Computed values

indium(II) oxide (I4/mmm); optB88-vdW; cell volume per atom: 19 Å3/atom
Ru3WSi4 (R3); GAM; cell volume per atom: 13 Å3/atom
Si3Ge7 (R3m), (0001)-plane biaxial strain: -2%; GAM; cell volume per atom: 22 Å3/atom
Ga2InLuN4 (I-4); r2SCAN meta-GGA; cell volume per atom: 14 Å3/atom
Cd4STe3 (R3m); Stillinger-Weber (force field); cell volume per atom: 32 Å3/atom
germanium monohydride (P-3m1); rev-vdW-DF2; cell volume per atom: 18 Å3/atom
ScPt2Zn3 (P6/mmm), +0.5% biaxial strain in the (0001) plane; N12; cell volume per atom: 16 Å3/atom
Au2Cu3 (I4/mmm), at 3 GPa; OFR2; cell volume per atom: 13 Å3/atom
CaAgSb (P63mc); DFT-LDA; cell volume per atom: 23 Å3/atom [measured: CaAgSb (Pnma): volume = 24.75 Å³/atom (diffraction)]
AlBP2 (P-4m2), -0.5% uniaxial strain along [110]; PET-MAD-S 1.6 (machine-learned potential); cell volume per atom: 16 Å3/atom
1T-stannic selenide; r2SCAN+D3(BJ); cell volume per atom: 26 Å3/atom [measured: volume = 25.74 Å³/atom (diffraction)]
MgCu2GeTe4 (I-4); DFT (PBEsol); cell volume per atom: 28 Å3/atom
Al6N5P (P31m), (0001)-plane biaxial strain: +1.2%; LAK; cell volume per atom: 12 Å3/atom
Al2HgSe4 (P-42m); r2SCAN meta-GGA; cell volume per atom: 26 Å3/atom [measured: Al2HgSe4 (I-4): volume = 24.99 Å³/atom (diffraction)]
Zn3MgNa2Rb2P4 (Fmm2); r2SCAN+D4; cell volume per atom: 23 Å3/atom
ReV7 (I4/mmm); OFR2; cell volume per atom: 13 Å3/atom
GaInPAs (P3m1); SevenNet-l3i5 (machine-learned potential); cell volume per atom: 25 Å3/atom
Zn6SeSTe4 (I222); r2SCAN meta-GGA; cell volume per atom: 24 Å3/atom
Sc4ZrZn (P4/mmm); MACE-MPA-0 (machine-learned potential); cell volume per atom: 23 Å3/atom
Al5MoTi2 (Pmm2); MS-B86bl; cell volume per atom: 16 Å3/atom
Ti3Pd5 (P4/mmm), +3% biaxial strain in the (001) plane; HISS; cell volume per atom: 16 Å3/atom
Ba3MgO (Pm-3m), +2% biaxial strain in the (001) plane; DFT (PBEsol); cell volume per atom: 34 Å3/atom
Zn4HgSSe4 (R3m), (10-10)-plane biaxial strain: -0.5%; HSE06 hybrid DFT; cell volume per atom: 24 Å3/atom
CoFeSrSi2 (I-4m2); r2SCAN meta-GGA; cell volume per atom: 17 Å3/atom